Calculated properties

formula; space group; case; method; remark; result; experiment
Zr₃GaO; Cmcm; -; SOGGA; -; density of electronic states g(E) within roughly 0.4 eV on either side of the Fermi level 0.560 states/eV per atom; -
cementite (Fe3C); Pnma; -; SevenNet-0 (machine-learned potential); -; ΔE_f -0.05 eV per atom; formation enthalpy = 25.1 kJ/mol (298 K)
Au; Fm3̄m; -; MACE-MPA-0 (machine-learned potential); -; "polycrystalline longitudinal sound velocity 2.985 km/s; transverse elastic wave velocity in the polycrystal 1.038 km/s; Debye temperature derived from elastic moduli 133.8 K"; longitudinal speed of sound = 3.24 km/s (polycrystal, 295 K), transverse speed of sound = 1.2 km/s (293 K, hard drawn), Debye temperature = 165 K (fcc)
FeCo₅Ni₁₂; Cmmm; -; r²SCAN; -; "density of electronic states g(E) within roughly 0.4 eV on either side of the Fermi level 0.878 states/eV per atom; degree of spin polarisation around E_F -68.11 %; maximum spin magnetic moment on a single atom 3.055 μB"; -
Y5Rh2Pd; Fmmm; -; r²SCAN; -; density of electronic states g(E) within roughly 0.4 eV on either side of the Fermi level 0.803 states/eV per atom; -
K₅AuCl₄; C2/m; Ba replacing K (BaK) (next to 6 Cl), 1 in 25; r²SCAN; -; "unit cell dimension a 15.09 Å; unit-cell parameter b 4.484 Å; cell parameter along the c axis 11.15 Å; average bond length at the dopant site (6 nearest neighbors) 3.077 Å; volume change per atom 1.355 %"; -
V₄Mo₃Fe; P4/mmm; neutral Fe-on-Mo antisite (Fe_Mo) (8-fold site), 32-atom cell; GGA-PBEsol; doubtful; total spin magnetic moment of the cell 2.36 μB; -
Be₄B; P4/nmm; -; BEEF-vdW; -; volume 7.9 A^3/atom; volume = 8.00 Å³/atom (diffraction)
(010)-oriented Cs₂TlSb surface; P2₁/m; 4.7 Å film; LDA; -; CBM depth below vacuum 1.98 eV; -
SrAg2SbAs; P4/nmm; (100) surface, 4.6 Å film; r²SCAN+SOC; doubtful: it includes the strain energy of another functional's geometry; surface energy γ 0.57 J m-2; -
Ni₆AlCu; C2/m; -; r²SCAN; -; "density ρ 8.452 g cm⁻³; average nearest-neighbour interatomic distance 2.470 Å; average nearest-neighbor distance around Al (CN = 12) 2.492 Å"; -
Ti₄IrCo; P4/mmm; -; HISS; -; calculated E_g 0.00 eV; -
TiSnS3Se; -; neutral S vacancy (site 4 of 6) in a sheet, 36-atom cell; r²SCAN+rVV10; doubtful; calculated largest spacing between adjacent energy levels near the Fermi level 0.657 eV; -
BaSr₄Zn; P4/mmm; Ga replacing Zn (GaZn), 1 in 4; BEEF-vdW; doubtful: it includes the strain energy of another functional's geometry; substitution energy E_sub -0.36 eV; -
Fe₅Co₆In; C2/m; -; r²SCAN; -; calculated E_g 0.00 eV; -
CaCuF6; R-3; neutral Ca vacancy, 32-atom cell; LDA; doubtful: the run may have ended in a false, metastable or unconverged electronic or spin state; "density of electronic states g(E) within roughly 0.4 eV on either side of the Fermi level 0.618 states/eV per atom; degree of spin polarisation around E_F 9.53 %; total spin magnetic moment of the cell 0.907 μB; maximum spin magnetic moment on a single atom 0.451 μB"; -
Ca₂YAu₃; Cmmm; -; PET-OMAD-S (machine-learned potential); -; lowest q = 0 optical phonon frequency ν_opt (minus sign if imaginary) 36.11 cm^-1; -
PtZn₇; Fm3̄m; -; GGA-PBEsol; -; density of electronic states g(E) within roughly 0.4 eV on either side of the Fermi level 0.243 states/eV per atom; -
(100)-oriented PbFCl-type NdSeF surface; -; 4.0 Å film; TM; -; net magnetization 1.00 μB per atom; -
Ca₆PdAu₅; C2/m; Zr replacing Ca (ZrCa) (next to 6 Au and 2 Pd), 1 in 18; BEEF-vdW; doubtful: it includes the strain energy of another functional's geometry; substitution energy E_sub 0.78 eV; -
(010)-oriented SrCaAg surface; C2/m; 8.7 Å film; r²SCAN+D3(BJ); -; surface energy γ 0.67 J m-2; -
(112̄0)-oriented CsSnSbBr₆ surface; P312; 11.2 Å film; N12-SX; -; calculated E_g (direct) 3.124 eV; -
ScRu₂Ga₂; P4/mbm; Ge replacing Ga (GeGa), 1 in 12; GGA-PBEsol; -; substitution energy E_sub -0.02 eV; -
V₅InC₂; Immm; -; r²SCAN+D3(BJ); -; calculated E_g 0.00 eV; -
Ba3Sr2Sb3; P63/mcm; Ca substituting for Sr, 1 in 12; r²SCAN+SOC; -; density of electronic states g(E) within roughly 0.4 eV on either side of the Fermi level 0.379 states/eV per atom; -
V₃As₂; P4/m; -; GGA-PBEsol; -; "density of electronic states g(E) within roughly 0.4 eV on either side of the Fermi level 0.813 states/eV per atom; degree of spin polarisation around E_F 9.33 %; maximum spin magnetic moment on a single atom 0.904 μB"; -
(010)-oriented YNiZn₃ surface; P2₁/m; 8.0 Å film; GGA-PBEsol; -; "average nearest-neighbour interatomic distance 2.468 Å; vertical distance between the film's topmost and bottommost nuclei 6.176 Å; minimum interatomic distance 2.385 Å"; -
CaPb₂Te₃; Immm; -; r²SCAN; -; ΔE_f -0.97 eV per atom; -
(001)-oriented Rh₅In₆ surface; Immm; 6.8 Å film; HSE; doubtful: it includes the strain energy of another functional's geometry; surface energy γ 1.16 J m-2; -
B2 YZn; Pm3̄m; -; GGA-PBEsol; -; density of electronic states g(E) within roughly 0.4 eV on either side of the Fermi level 0.914 states/eV per atom; -
Ti3Ru2; P4/mmm; (110) surface, 6.5 Å film; r²SCAN; -; density of electronic states g(E) within roughly 0.2 eV on either side of the Fermi level 0.842 states/eV per atom; -
CaCu₂P₂; I4/mmm; Cl replacing P (ClP), 1 in 18; BEEF-vdW; -; density of electronic states g(E) within roughly 0.4 eV on either side of the Fermi level 0.278 states/eV per atom; -